Al3B5N8 in Pmm2 | rev-vdW-DF2 | conduction-band effective mass 0.67 m₀
SnSi4Ge5 in I-4, under uniaxial strain of +1% in the [001] direction | r2SCAN | conduction-band effective mass 0.26 m₀
Li2TaNbO6 in R3, +2.25% biaxial strain in the (10-10) plane | RPBE (remark: doubtful) | conduction-band effective mass 2.67 m₀
PbSrTi2O6 in P4mm, at the lattice parameters of BaSrTi2O6 | revPBE (remark: doubtful) | conduction-band effective mass 0.70 m₀
TiSiC2 in R3m | PBE (remark: doubtful) | conduction-band effective mass 0.86 m₀
Ba2HfZrO6 in P4/mmm, at 3 GPa | PBEsol | conduction-band effective mass 0.48 m₀
KLiO8I2 in R-3m, pressure: 5 GPa | PBE | conduction-band effective mass 0.41 m₀
CsLiH4SO5 in Cm | PBE | conduction-band effective mass 1.16 m₀
Sr2HfTiO6 in Amm2, -4.5% uniaxial strain along [010] | PBEsol (remark: doubtful) | conduction-band effective mass 2.01 m₀
In2Al2As2SbP in P1, P1 order with 67% unlike pairs | PBEsol | conduction-band effective mass 0.04 m₀
Mg3N2O8 in P21/c, under uniaxial strain of -1% in the [001] direction | PBE | conduction-band effective mass 0.51 m₀
Nb2SnO6 in P-3m1, pressure: 6 GPa | r2SCAN (remark: doubtful) | conduction-band effective mass 1.68 m₀
Li2InAlS4 in I-4 | PBE | conduction-band effective mass 0.37 m₀
defect chalcopyrite CdGa2Se4 in I-4, +2% biaxial strain in the (110) plane, other dimensions held | GLLB-SC | conduction-band effective mass 0.17 m₀ [lab value: unstrained CdGa2Se4 (I-4): electron mass 0.14 m_e (single crystal, 13 K, analysis of measured exciton spectra)]
ScBAlN3 in P3m1 | rev-vdW-DF2 (remark: doubtful) | conduction-band effective mass 2.24 m₀
PbBr2 in P42/mnm, biaxially strained by -0.5% in the (001) plane | PBE (remark: doubtful) | conduction-band effective mass 0.48 m₀
BaSrTi2O6 in Cm | WC | conduction-band effective mass 0.68 m₀
SnCdO2 in P21/m | r²SCAN+D3(BJ) | conduction-band effective mass 0.40 m₀
Sn4S2SeTe in Pm | rev-vdW-DF2 | conduction-band effective mass 0.23 m₀
CdSnMgO3 in P4mm, pressure: 2 GPa | r2SCAN (remark: doubtful) | conduction-band effective mass 0.40 m₀
polar orthorhombic ZrO2, biaxially strained by +0.5% in the (001) plane | PBEsol (remark: doubtful) | conduction-band effective mass 1.85 m₀
CdAl2Se2Te2 in Ama2, ordered C2 structure with 50% unlike-atom pairs | PBEsol | conduction-band effective mass 0.21 m₀
HfTi2SiO8 in Pm | vdW-DF2 | conduction-band effective mass 1.28 m₀
HgCd2Zn2S5 in R3m, +3% biaxial strain in the (0001) plane | PBEsol | conduction-band effective mass 0.09 m₀
BaHgGeSe4 in Ama2, shear strain of +5.4% between the [001] and [010] directions | r2SCAN | conduction-band effective mass 0.48 m₀
KLaZr2O6 in I-42m | r²SCAN+rVV10 | conduction-band effective mass 4.17 m₀
GaIn3O6 in Pm, under uniaxial strain of +1% in the [100] direction | PBEsol | conduction-band effective mass 0.15 m₀
W2Mo2SSe7 in Cm, biaxially strained by -0.75% in the (100) plane | GFN1-xTB (tight binding) (remark: doubtful) | conduction-band effective mass 0.75 m₀
TaNb2PO10 in Pm | TPSS (remark: doubtful) | conduction-band effective mass 1.37 m₀
Ge3HfSn2O9 in P4mm | PBE | conduction-band effective mass 0.51 m₀
InGa3Al2As6 in P3m1 | PBEsol (remark: doubtful: the gap is so narrow that the bands may be inverted) | conduction-band effective mass 0.05 m₀
Al2BP3 in P3m1 | LDA | conduction-band effective mass 0.36 m₀